Cd$_3$Be$_2$STe$_4$ [Imm2] (at 4 GPa) was studied in DFT (r2SCAN), where its a equals 4.126 Å, its unit-cell edge length b equals 20.76 Å, its c-axis lattice parameter equals 5.979 Å, its density equals 5.821 g cm⁻³, its mean nearest-neighbour distance equals 2.396 Å and its shortest Cd nearest-neighbour distance equals 2.552 Å.
Ir$_4$Nb$_3$TaLa$_2$ [C222] was studied in DFT (r2SCAN), where its a equals 6.342 Å, its unit-cell edge length b equals 10.59 Å, its c-axis lattice parameter equals 6.332 Å, its density equals 11.76 g cm⁻³ and its mean nearest-neighbour distance equals 2.754 Å.
Within DFT (r2SCAN), Nb$_2$LuLaO$_8$ [Cm] (+1% biaxial strain in the (001) plane) is found to have an a of 15.08 Å, a unit-cell edge length b of 3.929 Å, a c-axis lattice parameter of 5.481 Å, a density of 6.423 g cm⁻³, a mean nearest-neighbour distance of 1.998 Å and a shortest O nearest-neighbour distance of 1.819 Å.
Within DFT (r2SCAN), AlGaInN$_3$ [Cm] (+0.8% biaxial strain in the (010) plane) is found to have an a of 10.94 Å, a unit-cell edge length b of 3.234 Å, a c-axis lattice parameter of 4.666 Å, a density of 5.642 g cm⁻³, a mean nearest-neighbour distance of 1.950 Å and a shortest Al nearest-neighbour distance of 1.889 Å.
Li$_2$KCsSe$_2$ [P4mm] was studied in DFT (r2SCAN), where its a equals 4.562 Å, its c-axis lattice parameter equals 7.936 Å, its density equals 3.456 g cm⁻³ and its mean nearest-neighbour distance equals 2.905 Å.
Within DFT (PBEsol), In$_4$AuAgCa$_6$ [I4/mmm] is found to have an a of 5.270 Å, a c-axis lattice parameter of 22.45 Å, a density of 5.352 g cm⁻³ and a mean nearest-neighbour distance of 3.201 Å.
Li3PO4 [I-42m] was studied in DFT (r2SCAN), where its a equals 4.321 Å, its c-axis lattice parameter equals 8.192 Å, its density equals 2.515 g cm⁻³ and its mean nearest-neighbour distance equals 1.700 Å. When Li3PO4 (lithiophosphate, Pmn21) is measured, the density is 2.479 g/cm³ (calculated from lattice constants, X-ray cell).
Within hybrid DFT (HSE06), K2BaSnI6 [#146] (+1.6% uniaxial strain parallel to [11-20]) is found to have an a of 8.717 Å, a c-axis lattice parameter of 22.45 Å, a density of 3.655 g cm⁻³, a mean nearest-neighbour distance of 3.293 Å, a shortest Ba nearest-neighbour distance of 3.427 Å and a distance from barium to the furthest atom in its first coordination sphere of 3.476 Å.
Within DFT (r2SCAN), Cu$_3$Nb$_4$ [P6/mmm] is found to have an a of 4.944 Å, a c-axis lattice parameter of 5.026 Å, a density of 8.777 g cm⁻³ and a mean nearest-neighbour distance of 2.564 Å.
Within DFT (r2SCAN), Ca$_2$SrSSe$_2$ [Immm] is found to have an a of 4.220 Å, a unit-cell edge length b of 5.973 Å, a c-axis lattice parameter of 12.67 Å, a density of 3.719 g cm⁻³, a mean nearest-neighbour distance of 2.952 Å and an average distance from Sr to its 6 nearest neighbors of 3.037 Å.
Sn$_2$HfS$_5$Se [Cm] (-4.5% uniaxial strain along [001]) was studied in r2SCAN+D3(BJ), where its a equals 13.89 Å, its unit-cell edge length b equals 3.680 Å, its c-axis lattice parameter equals 8.408 Å, its density equals 5.218 g cm⁻³, its mean nearest-neighbour distance equals 2.556 Å and its shortest S nearest-neighbour distance equals 2.526 Å.
Within DFT (r2SCAN), BeZnSe2 [Pmn21] is found to have an a of 3.819 Å, a unit-cell edge length b of 7.681 Å, a c-axis lattice parameter of 5.410 Å, a density of 4.862 g cm⁻³, a mean nearest-neighbour distance of 2.282 Å and a d$_{min}$(Zn–any atom) of 2.423 Å.
Within hybrid DFT (HSE06), NbCuO$_3$ [C2/m] (-1% biaxial strain in the (001) plane) is found to have an a of 9.465 Å, a unit-cell edge length b of 8.463 Å, a c-axis lattice parameter of 6.901 Å, a density of 4.915 g cm⁻³, a mean nearest-neighbour distance of 1.838 Å and a shortest Nb nearest-neighbour distance of 1.776 Å. Experiment gives NbCuO3 (C2/m) a = 9.499, b = 8.439, c = 6.768 Å (powder X-ray diffraction, on the paper's own axes).
Within DFT (PBEsol), TaZr$_2$C$_3$ [P$\bar{3}$m1] is found to have an a of 3.239 Å, a c-axis lattice parameter of 7.964 Å, a density of 9.168 g cm⁻³ and a mean nearest-neighbour distance of 2.274 Å.
YLi$_3$P$_2$ [P$\bar{3}$m1] was studied in DFT (r2SCAN), where its a equals 4.101 Å, its c-axis lattice parameter equals 6.609 Å, its density equals 2.962 g cm⁻³ and its mean nearest-neighbour distance equals 2.549 Å.
Within DFT (r2SCAN), Sn$_3$CuBa [I4mm] is found to have an a of 4.945 Å, a c-axis lattice parameter of 11.01 Å, a density of 6.870 g cm⁻³ and a mean nearest-neighbour distance of 2.862 Å.
Within DFT (r2SCAN), OsGa3 [P42/mnm] (at 6 GPa) is found to have an a of 6.414 Å, a c-axis lattice parameter of 6.660 Å, a density of 9.683 g cm⁻³, a mean nearest-neighbour distance of 2.423 Å, a shortest Os nearest-neighbour distance of 2.409 Å and a distance from osmium to the furthest atom in its first coordination sphere of 2.907 Å.
ZnBeS$_2$ [P$\bar{4}$m2] (at 1.5 GPa) was studied in DFT (PBEsol), where its a equals 3.564 Å, its c-axis lattice parameter equals 5.126 Å, its density equals 3.533 g cm⁻³, its mean nearest-neighbour distance equals 2.156 Å, its shortest Zn nearest-neighbour distance equals 2.283 Å and its distance from zinc to the furthest atom in its first coordination sphere equals 2.283 Å.
Within hybrid DFT (HSE06), Zn3In2O6 [R3m] is found to have an a of 3.407 Å, a c-axis lattice parameter of 41.90 Å, a density of 6.170 g cm⁻³, a mean nearest-neighbour distance of 2.002 Å, a shortest In nearest-neighbour distance of 1.968 Å and a distance from indium to the furthest atom in its first coordination sphere of 2.224 Å.
SrCsCO$_3$F [P$\bar{6}$m2] (+1.5% biaxial strain in the (11-20) plane) was studied in DFT (r2SCAN), where its a equals 5.411 Å, its c-axis lattice parameter equals 5.018 Å, its density equals 3.960 g cm⁻³, its mean nearest-neighbour distance equals 1.893 Å, its shortest C nearest-neighbour distance equals 1.288 Å and its distance from carbon to the furthest atom in its first coordination sphere equals 1.292 Å.
Within DFT (r2SCAN), PtCoY$_2$B [P4/mmm] (+3% biaxial strain in the (110) plane) is found to have an a of 5.034 Å, a c-axis lattice parameter of 3.760 Å, a density of 7.727 g cm⁻³, a mean nearest-neighbour distance of 2.387 Å, a shortest Pt nearest-neighbour distance of 3.142 Å and a distance from platinum to the furthest atom in its first coordination sphere of 3.142 Å.
PbB$_2$SnO$_6$ [R$\bar{3}$] (+2% uniaxial strain along [0001]) was studied in DFT (r2SCAN), where its a equals 4.955 Å, its c-axis lattice parameter equals 17.27 Å, its density equals 6.017 g cm⁻³, its mean nearest-neighbour distance equals 1.565 Å, its shortest B nearest-neighbour distance equals 1.376 Å and its distance from boron to the furthest atom in its first coordination sphere equals 1.376 Å.
Within r2SCAN+D3(BJ), Ti$_2$Hf$_2$SSe$_7$ [P3m1] (-1% biaxial strain in the (0001) plane) is found to have an a of 3.602 Å, a c-axis lattice parameter of 24.41 Å, a density of 6.280 g cm⁻³, a mean nearest-neighbour distance of 2.580 Å, a shortest S nearest-neighbour distance of 2.522 Å and a distance from sulfur to the furthest atom in its first coordination sphere of 2.522 Å.
Within DFT (r2SCAN), NiRh$_3$Ca$_2$ [R$\bar{3}$m] is found to have an a of 5.308 Å, a c-axis lattice parameter of 12.47 Å, a density of 7.329 g cm⁻³, a mean nearest-neighbour distance of 2.725 Å, a shortest Rh nearest-neighbour distance of 2.582 Å and a distance from rhodium to the furthest atom in its first coordination sphere of 2.654 Å.